As1 Nb1 Si1 (space group P4/nmm)
functional: PET-OMat-S (machine-learned potential)
bulk modulus: 153 GPa

w-InN
functional: PBE
bulk modulus: 122 GPa
lab value: bulk modulus 139 GPa (wurtzite, from measured elastic constants)

ZnTe (zinc telluride) (space group P6222)
functional: PBE
bulk modulus: 48 GPa
lab value: ZnTe (F-43m): bulk modulus 51 GPa

ordered In0.5Ga0.5Te (space group P-6m2)
functional: PET-OMAD-S+D3(BJ) (machine-learned potential)
bulk modulus: 32 GPa

Hf5SiN8 (space group R-3m)
functional: PET-MAD-S 1.6 (machine-learned potential)
bulk modulus: 216 GPa

hexagonal diamond Si (space group P63/mmc)
functional: revPBE
bulk modulus: 86 GPa
lab value: Si (diamond, Fd-3m): bulk modulus 98.8 GPa

ordered AcZn0.5Hg0.5 (space group Fm-3m)
functional: r2SCAN
bulk modulus: 47 GPa

InGa2Al3P6 (indium gallium aluminum phosphide) (space group Pm)
functional: PET-OMat-S+D3(BJ) (machine-learned potential)
bulk modulus: 81 GPa

Co1 F1 P1 Sn1 (space group P4/mmm)
functional: PBE
bulk modulus: 60 GPa

YSc5GaN7 (space group Cm)
functional: PET-OMAD-S+D3(BJ) (machine-learned potential)
bulk modulus: 197 GPa

TiYTa2O8 (titanium yttrium tantalum oxide) (space group C2)
functional: PBEsol
bulk modulus: 175 GPa

CdSe (space group Fm-3m), started as Pmmn
functional: PBE+D4
bulk modulus: 67 GPa
lab value: bulk modulus 74 GPa (6-coordinate, high-pressure phase)

WNbIrPt (space group Pmm2)
functional: MACE-MPA-0 (machine-learned potential)
bulk modulus: 311 GPa

BeSe (beryllium selenide) (space group P63/mmc)
functional: PBEsol
bulk modulus: 95 GPa
lab value: BeSe (zinc blende (B3), F-43m): bulk modulus 92.2 GPa (powder, 300 K)

CaAl2HfO6 (calcium aluminum hafnium oxide) (space group P4/mmm)
functional: r2SCAN+rVV10
bulk modulus: 224 GPa

Au2 Ge1 Li4 Pb1 (space group R3m)
functional: PET-OMAD-S (machine-learned potential)
bulk modulus: 60 GPa

ordered Li3OCl0.5Br0.5 (space group P4/mmm)
functional: PBE
bulk modulus: 51 GPa

InGaAlAs3 (indium gallium aluminum arsenide) (space group P3m1)
functional: PET-MAD-S 1.6 (machine-learned potential)
bulk modulus: 62 GPa

Ta-W-Co compound TaWCo6 (space group P-6m2)
functional: PET-OMat-S (machine-learned potential)
bulk modulus: 243 GPa

Li2CoTiO4 (lithium cobalt titanium oxide) (space group P1), chemically ordered, P1
functional: rigid-ion Morse (force field)
remark: not the ground state
bulk modulus: 130 GPa

RuMnCoSi (space group F-43m)
functional: MACE-MPA-0 (machine-learned potential)
bulk modulus: 211 GPa

In5AlSb6 (indium aluminum antimonide) (space group Cm)
functional: PET-OMat-S (machine-learned potential)
bulk modulus: 41 GPa

Ge3 Si4 Sn5 (space group P3m1)
functional: PET-OMat-S (machine-learned potential)
bulk modulus: 50 GPa

NiMn2Te4 (nickel manganese telluride) (space group Fd-3m)
functional: SevenNet-l3i5 (machine-learned potential)
bulk modulus: 44 GPa